Simulation summary

compound; symmetry; system; theory; result; experiment
TiCr2NbO8; C222; at 6 GPa; vdW-DF-cx; magnetic moment per atom 0.42 μB/atom; -
FeSc₂Ta; Imm2, no. 44; -; HSE; theoretical band gap 0.00 eV; -
A15 tungsten; -; -; HSE; theoretical band gap 0.00 eV; band gap 0 eV (β, a metal, no gap)
HgPb₃S₆Sn₂; C2/m, no. 12; -; HSE; volume per atom 25.5 Å^3/atom; -
Ir₇Ni₅; Pmm2, no. 25; -; HSE; density of states within about 0.4 eV of the Fermi energy 0.868 states/eV per atom; -
AgCdTi₄; Pmmn, no. 59; -; HSE; theoretical band gap 0.00 eV; -
MgO₃V; Cmcm, no. 63; -3% biaxial strain in the (010) plane; DSH; theoretical band gap 6.82 eV; -
magnesium metagermanate; P2₁/m, no. 11; -; SCAN0; theoretical lowest direct bandgap 6.418 eV; MgGeO3 (Pbca): optical gap 5.68 eV (polycrystal, 295 K, diffuse reflectance)
Co₄IrNi₃; C2/m, no. 12; -; GGA-PBEsol; formation energy per atom 0.04 eV/atom; -
GaHf₄Mo; P4/mcc, no. 124; -; HSE; theoretical band gap 0.00 eV; -
MgNa₂S₄Sn; P4̄2m, no. 111; on the lattice of MgAg2SnS4; evGW@r²SCAN; theoretical band gap 4.43 eV; -
F₃Ga₄P₃; Cm, no. 8; -; GGA-PBEsol; electron band mass 0.16 m_0; -
famatinite (Cu₃S₄Sb); -; +0.5% uniaxial strain along [001]; r²SCAN; theoretical band gap 0.00 eV; unstrained Cu3S4Sb (famatinite, I-42m): band gap 0.74 eV (298 K)
tin monosulfide; P2₁/m, no. 11; -1.5% biaxial strain in the (010) plane; r²SCAN; theoretical band gap 0.62 eV; unstrained SnS (α, herzenbergite): band gap 1.1 eV (bulk)
Cl₂NiOPt; C2/c, no. 15; -; HSE; theoretical lowest direct bandgap 2.578 eV; -
In₄La₃Y; P4/mmm, no. 123; -; r²SCAN; volume per atom 29.8 Å^3/atom; -